DFT results

formula	space group	case	method	remark	result	experiment
C1 N2 Nb4	I-4m2, #119	neutral interstitial N (N(i)), 35-atom cell, from the pure elements	GGA-PBEsol	-	E_f -1.77 eV	-
Pd1 Pt1 S2 Se2	P-1, #2	neutral Se antisite on the Pt site (Se(Pt)) (site 2 of 2), 24-atom cell	HSE06@PBE	-	theoretical maximum gap around the Fermi energy 0.872 eV; theoretical energy separation between the highest filled and lowest empty states 0.872 eV	-
Al2 Cu1	C2/m, #12	(0 0 1) facet, 18.0 Å film	r²SCAN+rVV10	-	density of states N(E) averaged over approximately EF ± 0.2 eV 0.329 states/eV per atom	-
Bi2 Ge1 Sb2 Se7	P3m1, #156	substitutional Ti on the Sb site (Ti(Sb)) (site 2 of 2), 1 in 6	rVV10	doubtful: the moment doesn't fit the electron count, so bands are partly filled on this k-mesh	cell spin magnetic moment 0.751 μB; maximum site-projected spin moment 0.633 μB	-
Mo1 S2 Se2 Ti1	P-6m2, #187	neutral vacancy on the Se sublattice (V(Se)), 24-atom cell, from the pure elements	r²SCAN+D3(BJ)	-	E_f 3.25 eV	-
ordered Sn0.4Ge0.6Se0.4Te0.6	Cm, #8	-	GGA-PBEsol	-	heat of formation -0.20 eV per atom	-
H1 Na1 O1	Pbcm, #57	neutral vacancy on the O sublattice (V(O)), 24-atom cell, from the pure elements	GGA-PBEsol	-	E_f 3.82 eV	-
B2 CoTi	Pm-3m, #221	-	GGA-PBE	-	length of lattice vector a 2.971 Å; crystallographic density Dx 6.765 g cm⁻³; avg. NN distance rNN 2.573 Å; min. internuclear distance 2.573 Å	a = 2.991 Å
SnSi5C6	P3m1	-	PBE+D3(BJ)	doubtful: it includes the strain energy of another functional's geometry	heat of formation -0.04 eV per atom	-
Br1 K1 O3	R3m, #160	-	r2SCAN meta-GGA	-	V/N 16.9 Å3/atom	volume 16.95 Å³/atom (diffraction)
Cl6 Fe1 Ga1	R3, #146	2D sheet, 2 layers	rev-vdW-DF2	doubtful: the run may have ended in a false, metastable or unconverged electronic or spin state	electron work function 6.39 eV	-
ordered Sn0.2Si0.7Ge0.1	Cm, #8	-	HSEsol	-	theoretical bandgap energy 0.77 eV	-
Li1 O2 Ti1	I41/amd, #141	(1 0 0) facet, 6.1 Å film	GGA-PBEsol	-	electron work function 2.60 eV	-
Ca1 Mg4 O24 Pb1 S6	P-3, #147	-	LAK	-	orientationally averaged effective hole mass (harmonic average) 5.293 m₀	-
ordered Hf0.5Zr0.5N	P4/mmm, #123	substitutional H on the N site (H(N)) (next to 2 Hf and 4 Zr), 1 in 16	r2SCAN meta-GGA	doubtful	substitution energy 2.95 eV	-
C1b MnAuSb	-	substitutional Co on the Mn site (Co(Mn)), 25% Co	GGA-PBEsol	not the ground state	length of lattice vector a 6.297 Å; average distance from the impurity site to the 4 nearest atoms 2.720 Å; volume change per atom -1.989 %	-